crystal & symmetry & functional & result & experimental value \\
\hline
Ni2HfGa & Fm-3m & vdW-DF2 & net magnetization 0.00 μ_B/atom & - \\
Sm2O3 & C2/m & r2SCAN0 & lattice parameter a 14.176 angstrom; cell length b 3.602 angstrom; c 8.824 angstrom; lattice parameter β 99.87 degrees & a = 14.16, b = 3.621, c = 8.84 Å (powder X-ray diffraction, on the paper's own axes) \\
skutterudite EuOs$_{4}$Sb$_{12}$ & - & r2SCAN0 & cell volume per atom 23.6 Å³ per atom & - \\
Ni & - & rVV10 & bulk elastic modulus 200 GPa & bulk modulus = 177.3 GPa (fcc) \\
orthorhombic LiCsSO$_{4}$ & Pnma, orthorhombic & PBE+D3 & lattice parameter a 8.691 angstrom; cell length b 5.466 angstrom; c 9.608 angstrom & a = 8.82, b = 5.456, c = 9.456 Å (diffraction, on the paper's own axes) \\
full-Heusler SnVFe$_{2}$ & - & revPBE & enthalpy of formation -0.01 eV/atom & - \\
TmAu3 & Pmmn & B3LYP & enthalpy of formation -0.79 eV/atom & - \\
cubic Co$_{3}$O$_{4}$ & Fd$\bar{3}$m, cubic & BEEF-vdW & bulk elastic modulus 193 GPa & bulk modulus = 190.5 GPa (polycrystal, 295 K, resonant ultrasound spectroscopy) \\
fluorite CaF$_{2}$ & - & r2SCAN+D3 & longitudinal acoustic velocity (v$_{L}$) 6.84 km/s; transverse sound velocity 3.73 km/s; Debye characteristic temperature 520 K & longitudinal speed of sound = 6800 m/s, transverse speed of sound = 3.659 km/s (fluorite, 298 K, Hill average of single-crystal constants, pulse ultrasonic), Debye temperature = 474 K (fluorite, calorimetric) \\
alpha-As$_{2}$Te$_{3}$ & - & r2SCAN & cell volume per atom 30.8 Å³ per atom & volume = 28.35 Å³/atom (300 K, diffraction) \\
orthorhombic VPbO$_{3}$Cl & Pnma, orthorhombic & PBEsol & enthalpy of formation -1.93 eV/atom & - \\
tetragonal InNaTe$_{2}$ & I4/mcm, tetragonal & B3LYP & theoretical minimum vertical gap between the valence and conduction bands 1.93 eV & - \\